- GaAlO3 (Cm): DFT (PBEsol) computed smallest direct gap 3.261 eV; vs expt.: GaAlO3 (alloy, R-3c): band gap 6.45 eV (film, XPS energy-loss onset)